First-principles data

The (010) surface of InAlN2 in Pmc21 (17.3 Å film) was studied in HSE06@PBE, where its ionisation energy equals 6.04 eV.
MgCdF₄ in #123 was studied in r²SCAN, where its me* equals 0.47 m0.
Within PBEsol, ScAlN₂ in #123 is found to have a computed energy gap of 0.60 eV.
Within LDA, a neutral Te vacancy (3-fold site) in MnBi2Te4 in R-3m (under +3% of biaxial strain in the (0001) plane, 28-atom cell, from the pure elements) (remark: doubtful: it includes the strain energy of another functional's geometry) is found to have a formation energy of 1.76 eV.
A 2D form of Janus SnSSe in #156 (number of layers: 3) was studied in HSE06@PBE (remark: doubtful), where its electron affinity (EA) equals 5.57 eV.
A neutral Luᵢ center in YLuTa₂O₈ in #3 (24-atom host supercell) was studied in PBE, where its total magnetization of the cell equals 1 μB and its largest on-site spin moment equals 0.270 μB.
WS₂ (tungsten(IV) sulfide) in #194 was studied in PBE, where its hole effective mass mh* harmonically averaged over directions equals 0.621 m0. In the lab, WS2 (single-layer 2H, P63/mmc) shows a hole mass of 0.45 m_e (monolayer, doped, 85 K, ARPES).
Pb substituting for Sb (site 2 of 2) in PtBiSb in R3 (1 in 8) was studied in PBEsol, where its substitutional energy equals 0.72 eV.
SrPbLa₄O₈ in #38 was studied in PBE (remark: doubtful), where its me* equals 1.82 m0.
Within PBEsol, LaRhSn in #189 is found to have a formation energy from the elements of -0.90 eV per atom.
Within PBE0@PBE, the Na₂CdSnSe₄(010) surface in #12 (8.0 Å thick film) is found to have an ionisation energy of 6.40 eV.
HfWO4 in Pc was studied in PBE, where its mean interatomic distance between tungsten and its 7 nearest neighbouring atoms equals 2.096 Å.
Within r²SCAN, the wurtzite indium monoantimonide(112̄0) surface in #186 (4.6 Å thick film) is found to have an electron affinity (EA) of 3.61 eV. Measurements on InSb (F-43m) find an electron affinity of 4.59 eV (300 K).
GaAlInH₉ in #156 was studied in PET-MAD-S 1.6 (machine-learned potential), where its incompressibility equals 56 GPa.
Bi substituting for Sn (site 2 of 2) in Sn2GeSiO8 in Cmm2 (1 in 4) was studied in MACE-MPA-0 (machine-learned potential), where its substitutional energy equals 2.79 eV.
Within vdW-DF-cx, the antifluorite dilithium telluride(110) surface in #225 (11.5 Å thick film) is found to have an electron affinity (EA) of 2.11 eV.
A 2D form of PtS₂ (platinum disulphide) in #164 (number of layers: 3) was studied in PBE+D3(BJ), where its cleavage energy equals 0.61 J/m2.
Within RPBE, a neutral V_{Si} center (next to 2 Co and 2 Ni) in Co₃NiSi₈ in #47 (24-atom host supercell) is found to have an electronic DOS in a window of about ±0.4 eV centered on the Fermi energy of 0.356 states/eV per atom.
ZrSe2 in Pca21 was studied in rSCAN, where its computed Eg (direct) equals 1.038 eV. Experiment gives ZrSe2 (P-3m1) a smallest direct gap of 1.61 eV.
The (11-20) surface of CdPbSSe in R3m (8.2 Å film) was studied in PBE (remark: doubtful: it includes the strain energy of another functional's geometry), where its specific surface energy equals 0.20 J/m2.
WMo₃S₈ in #8 was studied in PBE+D3(BJ), where its me* equals 0.65 m0.
A Cl_{Te} center (site 3 of 3) in Bi₂TeSe in #156 (substitution level 1/9) was studied in PBE+D3(BJ) (remark: doubtful), where its total magnetization of the cell equals 0.082 μB and its largest on-site spin moment equals 0.004 μB.
Within PBE, the Si₃C₂Ge(100) surface in #119 (9.8 Å thick film) is found to have a mean distance to the closest neighbouring atom of 1.965 Å, a height difference between the highest and lowest nuclei in the film of 9.602 Å and a min. internuclear distance of 1.816 Å.
Within PBE+D3(BJ), an As_{S} center (site 3 of 3) in WNbS₃Te in #156 (8.33% As doping) is found to have a lattice constant a of 3.294 Å, a c lattice constant of 12.45 Å, an average distance from the dopant site to its 3 nearest neighbors of 2.563 Å and a relative change in volume per atom of 1.626 %.
the SrCaNi₄As₄(010) surface in #12 (4.1 Å thick film) was studied in PBEsol, where its mean distance to the closest neighbouring atom equals 2.392 Å, its height difference between the highest and lowest nuclei in the film equals 2.567 Å and its min. internuclear distance equals 2.286 Å.
A Ni_{Cu} center in delafossite CuRhO₂ (substitution level 1/7) was studied in mBJ, where its total magnetization of the cell equals 1 μB and its largest on-site spin moment equals 0.790 μB.
SnSiSe₄ in #14 was studied in PBEsol, where its formation energy from the elements equals -0.15 eV per atom.
Within PBEsol, the PdNi(112̄0) surface in #166 (5.3 Å thick film) is found to have a specific surface energy of 2.10 J/m2.
the MnP-type nickel monosilicide(100) surface (7.8 Å thick film) was studied in LDA, where its WF equals 5.06 eV. In the lab, NiSi (Pnma) shows a work function of 4.82 eV.
A 2D form of MoSeTe was studied in r2SCAN+rVV10 (remark: doubtful), where its electron affinity (EA) equals 4.37 eV.
A 2D form of Bi₂S₃ (bismuth sulphide) was studied in PBE, where its lattice constant a equals 4.050 Å, its unit cell dimension b equals 7.019 Å, its mean distance to the closest neighbouring atom equals 2.796 Å, its thickness between the outermost atoms equals 6.637 Å and its mean interatomic distance between sulfur and its 3 nearest neighbouring atoms equals 2.831 Å.
Within PBEsol, the In₂AlP₂Sb(100) surface in #44 (4.2 Å thick film) is found to have a computed energy gap of 1.37 eV.